Simulation summary

When InBN2 (#160) is calculated with r2SCAN, the a is 3.072 Å, the lattice constant c is 15.50 Å, the crystallographic density D_x is 6.045 g cm⁻³ and the average nearest-neighbor distance ⟨d_NN⟩ is 1.703 Å.
When Te (#12) is calculated with PBE+D3(BJ), the atomic volume is 31 Å3/atom. When Te (P3121) is measured, the volume is 34.00 Å³/atom (diffraction).
We ran PBE+rVV10L on iridium vanadium oxide (IrVO3) (#161) (remark: not the ground state; doubtful: it includes the strain energy of another functional's geometry) and found that its E_form is -1.4 eV per atom.
We ran SevenNet-0+D3(BJ) (machine-learned potential) on Hf5SiN8 (#216) (remark: without LO-TO splitting) and found that its highest optical phonon frequency at Γ is 826 cm^-1.
When yttrium scandium indium nitride (YSc2In2N5) (#8) (under biaxial strain of -1% in the (001) plane) is calculated with PBEsol, the calculated E_g (direct) is 1.340 eV.
When yttrium indium gallium nitride (Y6InGaN8) (#12) (+1.6% axial strain in the [010] direction) is calculated with LDA, the calculated band-gap energy is 0.7 eV.
When ordered ZnS0.6Se0.4 (#160) (under 2 GPa pressure) is calculated with PBE, the electron effective mass is 0.16 m_e.
We ran PBE on Sc2CS (#156) and found that its calculated E_g (direct) is 1.346 eV.
We ran PBE on Pt6GeSi2 (#157) (under 4 GPa pressure) and found that its near-Fermi-level density of states (DOS, window half-width ≈ 0.2 eV) is 0.180 states/eV per atom.
When a sheet of MoSnS2Se2 is calculated with r2SCAN, the average nearest-neighbor distance ⟨d_NN⟩ is 2.473 Å, the vertical distance between the top and bottom atoms is 2.977 Å, the a is 3.533 Å, the lattice constant b is 6.642 Å and the average of the 6 shortest interatomic distances from the Mo site is 2.501 Å.
We ran PBE on CdSSe4 (#31) and found that its E_form is 0.0 eV per atom.
When Zr2CN (#166) is calculated with LDA (remark: doubtful: it includes the strain energy of another functional's geometry), the relative energy E_rel (reference: P3m1 ordering) is -13.36 meV/atom.
When ordered Ge0.9Si0.1 (#119) is calculated with PET-OMAD-S (machine-learned potential), the bulk modulus B is 67 GPa.
We ran PBEsol on rutile SnO2 (P42/mnm) (-0.8% biaxial strain in the (001) plane) and found that its calculated band-gap energy is 0.9 eV. As measured, unstrained SnO2 (rutile, P42/mnm) has a band gap of 3.8 eV (powder, UV-vis-NIR diffuse reflectance).
We ran PET-MAD-S 1.6 (machine-learned potential) on tungsten hafnium carbide (W2Hf3C5) (#119) and found that its bulk modulus B is 193 GPa.
We ran B3LYP on strontium aluminum niobium oxide (Sr2AlNbO6) (#123) (under biaxial strain of -2% in the (100) plane) and found that its calculated E_g (direct) is 2.597 eV.
We ran r²SCAN+rVV10 on Ga6PAs2Sb3 (#6) and found that its atomic volume is 25 Å3/atom.
We ran PBE on Mo2Rh3 (P-3m1) and found that its near-Fermi-level density of states (DOS, window half-width ≈ 0.2 eV) is 1.275 states/eV per atom.
We ran PBEsol on silver zinc tin telluride (Ag2ZnSnTe4) (#121) (-4.5% [001] uniaxial strain, lateral dimensions fixed) and found that its energy relative to the unstrained structure is 13.01 meV/atom and its σ (uniaxial, tension positive) is -2.957 GPa.
When the In-Sn compound In3Sn (#65) is calculated with PBE, the near-Fermi-level density of states (DOS, window half-width ≈ 0.2 eV) is 0.464 states/eV per atom and the average band velocity magnitude at E_F is 9.683 10⁵ m/s.
We ran r²SCAN+D3(BJ) on ordered Sn0.5Si0.5O2 (#65) and found that its calculated band-gap energy is 3.1 eV.
When antifluorite Mg2Sn (under 3 GPa pressure) is calculated with PBE, the a is 6.667 Å, the crystallographic density D_x is 3.751 g cm⁻³, the average nearest-neighbor distance ⟨d_NN⟩ is 2.887 Å, the d_min(Mg–first shell) is 2.887 Å, the maximum first-shell Mg–neighbour separation r_max is 2.887 Å and the relative change in volume ΔV/V_0 is -6.192 %. In experiments on Mg2Sn (Fm-3m) at ambient pressure, the density is 3.591 g/cm³. In experiments on Mg2Sn (antifluorite, Fm-3m) at ambient pressure, a = 6.765 Å (298 K).
We ran LDA on lead titanium tin sulfide (PbTi2SnS6) (#123) (remark: doubtful: it includes the strain energy of another functional's geometry) and found that its E_form is -0.9 eV per atom.
We ran r2SCAN on niobium oxide (NbO2) (#141) (+1% axial strain in the [110] direction) and found that its avg. transverse strain ε_T is -0.359 %.